Calculated properties

- Ga2InSbAs2 (space group P3m1): DFT-r2SCAN volume 27 Å³/atom
- La5Si5I3 (space group C2/m), (001) biaxial strain, ε = -3%: DFT-r2SCAN density of states within about 0.4 eV of the Fermi level 0.329 states/eV per atom
- Cd4Be2S3Se3 (space group P3m1): MACE-MPA-0 (machine-learned potential) volume 24 Å³/atom
- HfSSe (space group P3m1), -0.75% uniaxial strain parallel to [1-100]: PET-OMAD-S+D3(BJ) (machine-learned potential) (remark: without LO-TO splitting) highest zone-center phonon 310 cm-1
- ScRh6C2S2 (space group Pm), +3% biaxial strain in the (100) plane, other dimensions held: PET-OMat-S (machine-learned potential) energy relative to the unstrained cell 17.80 meV/atom, mean in-plane stress, positive in tension 6.359 GPa
- WMoO6 (space group Cmcm), ordered Cmcm structure with 100% unlike-atom pairs: HSE06@PBE (remark: doubtful: the cells may differ in a second way, such as a distortion that only some of them made, so their differences needn't come from the stated change) computed band gap 1.5 eV
- NbMoS2Se2 (space group P3m1), (0001) biaxial strain, ε = -2.4%: PBE+D3(BJ) strain normal to the (0001) plane 0.954 %
- Al4Nb3C6 (space group R-3m): PET-OMat-S (machine-learned potential) bulk modulus 208 GPa
- Si3Sn (space group P-4m2), (001) biaxial strain, ε = +1.6%: DFT-PBE lowest optical phonon at the zone centre (negative if imaginary) 100.7 cm⁻¹
- B2 LaMg (space group Pm-3m): revPBE density of states within about 0.2 eV of the Fermi level 1.088 states/eV per atom, mean Fermi velocity 3.417 10⁵ m/s
- cubic perovskite KZnF3 (space group Pm-3m): AM05 mean electronic relative permittivity 2.363, long-wavelength refractive index (mean over directions) 1.537, birefringence (extraordinary less ordinary index) 0.000 [experimental value: electronic permittivity = 2.34 (cubic perovskite), refractive index = 1.53 (at 589 nm)]
- IrPtSi2 (space group P21/m), +0.75% biaxial strain in the (100) plane: DFT-PBEsol longest distance from Ir to its first shell of neighbours 3.021 Å, strain normal to the (100) plane -0.434 %
- HfSTe (space group P3m1), +2% uniaxial strain parallel to [11-20]: PBE+D3(BJ) lattice constant a 3.744 Å, lattice constant c 6.217 Å, density 7.357 g/cm³, mean distance to the nearest neighbour 2.644 Å, shortest distance from S to its first shell of neighbours 2.529 Å, longest distance from S to its first shell of neighbours 2.539 Å
- AuGaS2 (space group P3m1): PET-MAD-S 1.6 (machine-learned potential) formation energy -0.3 eV/atom
- SnO, 2D form: LDA (VWN) (remark: doubtful) hole mass (harmonic mean over directions) 5.135 m_e
- Cs2RbBr3 (space group I4/mmm): SevenNet-l3i5 (machine-learned potential) lowest optical phonon at the zone centre (negative if imaginary) 14.23 cm⁻¹
- rock-salt ScN, under 15 GPa pressure: DFT (LDA) computed band gap 0.0 eV [experimental value: ScN (Fm-3m) at ambient pressure: band gap = 0.9 eV]
- NiV2 (space group Fm-3m): DFT-PBEsol volume 14 Å³/atom
- Pt2Ni2GeSi (space group P-6m2): LAK computed band gap 0.0 eV
- MgCdZnO3 (space group P3m1): DFT-r2SCAN bulk modulus 121 GPa
- TiNbSiGe (space group Pmmm): WC density of states within about 0.2 eV of the Fermi level 0.557 states/eV per atom
- PbPtCl6 (space group R-3m): DFT-PBE electron effective mass 0.73 m_e
- VO2 (space group I4/m): PET-OMat-S (machine-learned potential) (remark: doubtful: it relaxed to a cell whose proportions differ from the given one's by over 8%) volume 13 Å³/atom [experimental value: VO2 (P21/c): volume = 9.79 Å³/atom (diffraction)]
- CsLuSeTe (space group Pmm2): DFT (LDA) volume 43 Å³/atom
- SbAlP2 (space group R3m): DFT-PBEsol computed band gap 0.0 eV
- CaIn2Sn (space group P4/mmm): DFT-PBEsol computed band gap 0.0 eV
- Rb3NbO8 (space group I-42m): DFT-PBEsol (remark: doubtful) hole mass (harmonic mean over directions) 3.810 m_e
- Ba3Ti2ZrO9 (space group Cmmm), -2.4% biaxial strain in the (001) plane, other dimensions held: revTPSS computed band gap 2.2 eV
- La2Ti2O7 (space group Cmc21), -1.5% biaxial strain in the (010) plane: DFT-PBEsol lattice constant a 3.834 Å, lattice constant b 25.73 Å, lattice constant c 5.446 Å, density 6.004 g/cm³, mean distance to the nearest neighbour 1.962 Å, shortest distance from La to its first shell of neighbours 2.373 Å [experimental value: unstrained La2Ti2O7 (P21): density = 5.6 g/cm³]
- In2GaN3 (space group Cm): PET-OMAD-S (machine-learned potential) volume 14 Å³/atom
- D03-ordered Fe3Al, under 5 GPa pressure: DFT-r2SCAN (remark: doubtful; without LO-TO splitting) highest zone-center phonon 373 cm-1
- Ta2WCo9 (space group P-3m1): RPBE (remark: doubtful: it includes the strain energy of another functional's geometry) formation energy -0.1 eV/atom